First-principles data

Compound, Space group, System, Method, ΔEf [eV atom⁻¹], measured
rutile-type ruthenium dioxide, -, -, vdW-DF-cx, -1.13, "formation enthalpy -72.8 kcal/mol, or -1.05 eV/atom (298 K)"
double perovskite NaLa2RuO6, -, -, r²SCAN, -2.65, -
K2VTe3O12, "R-3m, rhombohedral", -, r²SCAN, -1.59, -
PtPb, "P6_3/mmc, hexagonal", -, r²SCAN, -0.31, formation enthalpy -69.39 kJ/mol (high-temperature direct synthesis calorimetry)
Zn3Al2Te6, "R3, rhombohedral", -, r2SCAN+rVV10, -0.53, -
BiNb2O6F, "Imma, orthorhombic", -, r²SCAN, -2.54, -
post-titanite CaGe2O5, -, -, r²SCAN, -2.29, -
Pr6Ga11NbO28, "C2, monoclinic", -, r²SCAN, -2.69, -
CaIrSn, "Pnma, orthorhombic", -, r²SCAN, -0.64, -
Sc5TeSe5, "C2/m, monoclinic", -, r²SCAN, -1.79, -
MgSc2O4, Pnma, -, r²SCAN, -3.44, -
K4Ni3O6, "C2/m, monoclinic", without spin polarization, r2SCAN+U, -1.26, -
CeZr7O16, "P-4m2, tetragonal", -, r²SCAN, -3.70, -
CeCdV2O8, "I-4m2, tetragonal", -, r2SCAN+U, -2.60, -
ZrTa3B4, "Pmm2, orthorhombic", -, r²SCAN, -0.84, -
Gd2Mo4O15, P-1, -, r²SCAN, -2.58, -